{"compound": "Zr3Ru", "space_group": "Cmcm", "method": "DFT (r2SCAN)", "average volume per atom [Å³/atom]": 21.0}
{"compound": "Ni3Sn4", "space_group": "C2/m", "method": "DFT (r2SCAN)", "r2SCAN product λ⟨ω²⟩ of EPC constant and mean square phonon frequency [meV²]": 71, "logarithmic average phonon frequency ω_log [meV]": 14.3}
{"compound": "Cs2KMoF6", "space_group": "Fm-3m", "method": "r2SCAN+U", "formation energy [eV per atom]": -3.04}
{"compound": "Ba3Mn2O8", "space_group": "R-3m", "system": "gap: own, wavelength: 589, thickness: 500", "method": "r2SCAN+U", "calculated absorption onset relative to the band gap [eV]": 0.04, "calculated Kane energy parameter of the lowest vertical band-to-band transition [eV]": 0.08, "refractive index at 589 nm": 2.39, "birefringence value (Δn) at λ = 589 nm": 0.005}
{"compound": "Mg2ZnO3", "space_group": "P-3m1", "method": "HSE06, without spin-orbit coupling", "calculated energy gap of the photodiode's absorbing layer [eV]": 4.97}
{"compound": "La2Pd4Cu3", "space_group": "Cmce", "system": "(131) slab", "method": "DFT (r2SCAN)", "workfunction [eV]": 3.81}
{"compound": "Cu3MgV4O14", "space_group": "P1", "method": "Boltzmann equation in r2SCAN+U", "remark": "without scattering by spins", "lattice thermal conductivity along the least conductive direction at room temperature (BTE, r2SCAN+U) [W/m-K]": 1.00, "mean phonon thermal conductivity κ_ph at room temperature and 50 nm grain size calculated using r2SCAN with a Hubbard U correction [W/m-K]": 1.3}
{"compound": "Sm-type Y", "method": "rev-vdW-DF2", "average volume per atom [Å³/atom]": 31.5, "experiment": "Y (P63/mmc): volume = 33.79 Å³/atom (diffraction)"}